DFT results

When K2AgAlCl6 in Fm-3m, cubic is calculated with PBE, the mean atomic volume is 26.1 Å^3/atom. When double perovskite Cs2AgInF6 is calculated with PET-MAD-S 1.6+D3(BJ) (machine-learned potential), the mean atomic volume is 18.4 Å^3/atom. We ran GFN1-xTB (tight binding) on In6N5P in Cm, monoclinic and found that its mean atomic volume is 18.9 Å^3/atom. We ran rVV10 on Au5HCl4 in I4/mmm, tetragonal (under 1.5 GPa) and found that its mean atomic volume is 22.9 Å^3/atom. When TiNbRu2 in Fm-3m, cubic is calculated with r2SCAN+rVV10, the mean atomic volume is 15.1 Å^3/atom. We ran LDA on TiTaSi4 in Pmma, orthorhombic and found that its mean atomic volume is 14.1 Å^3/atom. We ran r²SCAN on Ga4Sb3P in P-43m and found that its mean atomic volume is 26.5 Å^3/atom. When TiMo3CN3 in P3m1 is calculated with PET-MAD-S 1.6 (machine-learned potential), the mean atomic volume is 10.1 Å^3/atom. When SnO2 (stannic oxide) in Pbca, orthorhombic is calculated with rigid-ion Morse (force field), the mean atomic volume is 12.4 Å^3/atom. In experiments on SnO2 (P42/mnm), the volume is 11.91 Å³/atom (diffraction). When AuF2 (gold difluoride) in Pbca, orthorhombic is calculated with LDA (remark: doubtful), the mean atomic volume is 13.8 Å^3/atom. We ran r2SCAN+D3(BJ)-ATM on SiSSe in P3m1 and found that its mean atomic volume is 20.0 Å^3/atom. When SnSi7C8 in P3m1 (-1.2% biaxial strain in the (0001) plane) is calculated with PET-MAD-S 1.6 (machine-learned potential), the mean atomic volume is 10.8 Å^3/atom. We ran PET-OMAD-S+D3(BJ) (machine-learned potential) on ordered CoGe0.5Si0.5 in P21, monoclinic (+3% (001) biaxial strain) and found that its mean atomic volume is 11.3 Å^3/atom. When tausonite (STO) is calculated with PBEsol, the mean atomic volume is 11.8 Å^3/atom. Measurements on SrTiO3 (Pm-3m) find a volume of 11.85 Å³/atom (diffraction). When IrPdSi2 in Pmn21, orthorhombic (-3% (001) biaxial strain) is calculated with PET-MAD-S 1.6 (machine-learned potential), the mean atomic volume is 13.9 Å^3/atom. When ordered Ge0.2Si0.8 in R-3m, rhombohedral is calculated with optB88-vdW, the mean atomic volume is 21.0 Å^3/atom.